- B$_{4}$Cs$_{5}$O$_{12}$Sc$_{2}$Tl [P-1]: Boltzmann equation in r²SCAN off-diagonal fraction κ$_{OD}$/κ$_{L}$ at 300 K (BTE, r2SCAN) 40.88 %, κ$_{L}$,max/κ$_{L}$,min at 300 K (r2SCAN, BTE) 1.47, worst-direction phonon thermal conductivity k$_{ph}$ at 300 K (Boltzmann transport, r2SCAN) 0.47 W/(m·K), average phonon broadening relative to mode frequency at 300 K from the BTE with the r2SCAN functional 5.49 %, κ$_{l}$,avg at T = 300 K (r²SCAN) 0.60 W/(m·K)
- chalcopyrite ZnSnAs2 [I-42d]: Boltzmann equation in r²SCAN+rVV10 off-diagonal fraction κ$_{OD}$/κ$_{L}$ at 300 K (BTE, r2SCAN) 1.17 %, κ$_{L}$,max/κ$_{L}$,min at 300 K (r2SCAN, BTE) 1.06, worst-direction phonon thermal conductivity k$_{ph}$ at 300 K (Boltzmann transport, r2SCAN) 17.69 W/(m·K), average phonon broadening relative to mode frequency at 300 K from the BTE with the r2SCAN functional 1.13 %, r²SCAN+rVV10 κ$_{l}$,avg at T = 300 K 18.02 W/(m·K) [measured: thermal conductivity 7.4 W/(m K) (298 K)]
- 4H-gallium mononitride: Boltzmann equation in r²SCAN off-diagonal fraction κ$_{OD}$/κ$_{L}$ at 300 K (BTE, r2SCAN) 0.00 %, κ$_{L}$,max/κ$_{L}$,min at 300 K (r2SCAN, BTE) 1.16, worst-direction phonon thermal conductivity k$_{ph}$ at 300 K (Boltzmann transport, r2SCAN) 158.30 W/(m·K), average phonon broadening relative to mode frequency at 300 K from the BTE with the r2SCAN functional 0.20 %, κ$_{l}$,avg at T = 300 K (r²SCAN) 175.2 W/(m·K) [measured: GaN (wurtzite, P63mc): thermal conductivity 2 W/(cm K)]
- beryllium monosulfide (BeS) [P6$_{3}$mc]: Boltzmann equation in r²SCAN off-diagonal fraction κ$_{OD}$/κ$_{L}$ at 300 K (BTE, r2SCAN) 0.16 %, κ$_{L}$,max/κ$_{L}$,min at 300 K (r2SCAN, BTE) 1.25, worst-direction phonon thermal conductivity k$_{ph}$ at 300 K (Boltzmann transport, r2SCAN) 93.69 W/(m·K), average phonon broadening relative to mode frequency at 300 K from the BTE with the r2SCAN functional 0.32 %, κ$_{l}$,avg at T = 300 K (r²SCAN) 109.2 W/(m·K)
- zinc gallium oxide (ZnGa$_{2}$O$_{4}$) [R-3]: Boltzmann equation in r²SCAN off-diagonal fraction κ$_{OD}$/κ$_{L}$ at 300 K (BTE, r2SCAN) 10.26 %, κ$_{L}$,max/κ$_{L}$,min at 300 K (r2SCAN, BTE) 2.09, minimum over directions of the r2SCAN lattice thermal conductivity (LTC) at 300 K 5.60 W/(m·K), average phonon broadening relative to mode frequency at 300 K from the BTE with the r2SCAN functional 1.18 %, average κ$_{L}$ at 300 K (BTE, r2SCAN) 7.68 W/(m·K) [measured: ZnGa2O4 (Fd-3m): thermal conductivity 22.1 W/(m K) (single crystal, 295 K, laser flash diffusivity)]
- scheelite-type LuVO4 [I41/a]: Boltzmann equation in r²SCAN off-diagonal fraction κ$_{OD}$/κ$_{L}$ at 300 K (BTE, r2SCAN) 5.72 %, κ$_{L}$,max/κ$_{L}$,min at 300 K (r2SCAN, BTE) 1.24, worst-direction phonon thermal conductivity k$_{ph}$ at 300 K (Boltzmann transport, r2SCAN) 5.43 W/(m·K), average phonon broadening relative to mode frequency at 300 K from the BTE with the r2SCAN functional 1.80 %, κ$_{l}$,avg at T = 300 K (r²SCAN) 6.3 W/(m·K) [measured: LuVO4 (zircon type, I41/amd): thermal conductivity 9.77 W/(m K) (along c)]
- Mo$_{2}$S$_{4}$Se$_{2}$Si [P2$_{1}$/m]: Boltzmann equation in r²SCAN+rVV10 off-diagonal fraction κ$_{OD}$/κ$_{L}$ at 300 K (BTE, r2SCAN) 0.85 %, r2SCAN+rVV10 anisotropy ratio (max/min) of the lattice thermal conductivity at 300 K 38.8, worst-direction phonon thermal conductivity k$_{ph}$ at 300 K (Boltzmann transport, r2SCAN) 1.35 W/(m·K), mean relative phonon linewidth at 300 K (dispersion-corrected r2SCAN) 0.5 %, average κ$_{L}$ at 300 K (BTE, r2SCAN) 31.83 W/(m·K)
- Ga3VO7 [R3m]: Boltzmann equation in r²SCAN off-diagonal fraction κ$_{OD}$/κ$_{L}$ at 300 K (BTE, r2SCAN) 11.28 %, κ$_{L}$,max/κ$_{L}$,min at 300 K (r2SCAN, BTE) 1.08, worst-direction phonon thermal conductivity k$_{ph}$ at 300 K (Boltzmann transport, r2SCAN) 3.92 W/(m·K), average phonon broadening relative to mode frequency at 300 K from the BTE with the r2SCAN functional 3.89 %, κ$_{l}$,avg at T = 300 K (r²SCAN) 4.14 W/(m·K)
- BeGeN$_{2}$ [Pmc2$_{1}$]: Boltzmann equation in r²SCAN+rVV10 off-diagonal fraction κ$_{OD}$/κ$_{L}$ at 300 K (BTE, r2SCAN) 0.00 %, κ$_{L}$,max/κ$_{L}$,min at 300 K (r2SCAN, BTE) 1.93, worst-direction phonon thermal conductivity k$_{ph}$ at 300 K (Boltzmann transport, r2SCAN) 69.71 W/(m·K), average phonon broadening relative to mode frequency at 300 K from the BTE with the r2SCAN functional 0.20 %, r²SCAN+rVV10 κ$_{l}$,avg at T = 300 K 92.3 W/(m·K)
- N$_{2}$O$_{5}$Zr$_{4}$ [I4cm]: Boltzmann equation in r²SCAN off-diagonal fraction κ$_{OD}$/κ$_{L}$ at 300 K (BTE, r2SCAN) 16.40 %, κ$_{L}$,max/κ$_{L}$,min at 300 K (r2SCAN, BTE) 1.08, minimum over directions of the r2SCAN lattice thermal conductivity (LTC) at 300 K 6.60 W/(m·K), average phonon broadening relative to mode frequency at 300 K from the BTE with the r2SCAN functional 2.70 %, average κ$_{L}$ at 300 K (BTE, r2SCAN) 6.75 W/(m·K)
- copper magnesium tin sulfide (Cu$_{2}$MgSnS$_{4}$) [I-42m]: Boltzmann equation in r²SCAN off-diagonal fraction κ$_{OD}$/κ$_{L}$ at 300 K (BTE, r2SCAN) 2.47 %, κ$_{L}$,max/κ$_{L}$,min at 300 K (r2SCAN, BTE) 1.12, worst-direction phonon thermal conductivity k$_{ph}$ at 300 K (Boltzmann transport, r2SCAN) 5.37 W/(m·K), average phonon broadening relative to mode frequency at 300 K from the BTE with the r2SCAN functional 3.36 %, κ$_{l}$,avg at T = 300 K (r²SCAN) 5.8 W/(m·K)
- InO [I4/mmm]: Boltzmann equation in r²SCAN off-diagonal fraction κ$_{OD}$/κ$_{L}$ at 300 K (BTE, r2SCAN) 1.23 %, κ$_{L}$,max/κ$_{L}$,min at 300 K (r2SCAN, BTE) 1.24, worst-direction phonon thermal conductivity k$_{ph}$ at 300 K (Boltzmann transport, r2SCAN) 20.37 W/(m·K), average phonon broadening relative to mode frequency at 300 K from the BTE with the r2SCAN functional 1.85 %, average κ$_{L}$ at 300 K (BTE, r2SCAN) 23.56 W/(m·K)
- AgAuSe$_{3}$Si [Cc]: Boltzmann equation in r²SCAN+rVV10 off-diagonal fraction κ$_{OD}$/κ$_{L}$ at 300 K (BTE, r2SCAN) 31.09 %, κ$_{L}$,max/κ$_{L}$,min at 300 K (r2SCAN, BTE) 1.42, worst-direction phonon thermal conductivity k$_{ph}$ at 300 K (Boltzmann transport, r2SCAN) 0.41 W/(m·K), average phonon broadening relative to mode frequency at 300 K from the BTE with the r2SCAN functional 6.73 %, average κ$_{L}$ at 300 K (BTE, r2SCAN) 0.49 W/(m·K)
- BaNbO$_{6}$RbSn [P6$_{3}$mc]: Boltzmann equation in r²SCAN off-diagonal fraction κ$_{OD}$/κ$_{L}$ at 300 K (BTE, r2SCAN) 22.00 %, κ$_{L}$,max/κ$_{L}$,min at 300 K (r2SCAN, BTE) 1.16, worst-direction phonon thermal conductivity k$_{ph}$ at 300 K (Boltzmann transport, r2SCAN) 1.69 W/(m·K), average phonon broadening relative to mode frequency at 300 K from the BTE with the r2SCAN functional 5.90 %, κ$_{l}$,avg at T = 300 K (r²SCAN) 1.8 W/(m·K)
- Al$_{9}$Bi$_{2}$CaSb$_{7}$Te [R3m]: Boltzmann equation in r²SCAN off-diagonal fraction κ$_{OD}$/κ$_{L}$ at 300 K (BTE, r2SCAN) 2.33 %, mean phonon Γ/ω (r2SCAN, 300 K) 0.4 %, average κ$_{L}$ at 300 K (BTE, r2SCAN) 13.34 W/(m·K)
- LaOS [Cmce]: Boltzmann equation in r²SCAN off-diagonal fraction κ$_{OD}$/κ$_{L}$ at 300 K (BTE, r2SCAN) 4.37 %, κ$_{L}$,max/κ$_{L}$,min at 300 K (r2SCAN, BTE) 1.84, worst-direction phonon thermal conductivity k$_{ph}$ at 300 K (Boltzmann transport, r2SCAN) 3.84 W/(m·K), average phonon broadening relative to mode frequency at 300 K from the BTE with the r2SCAN functional 2.03 %, average κ$_{L}$ at 300 K (BTE, r2SCAN) 5.94 W/(m·K)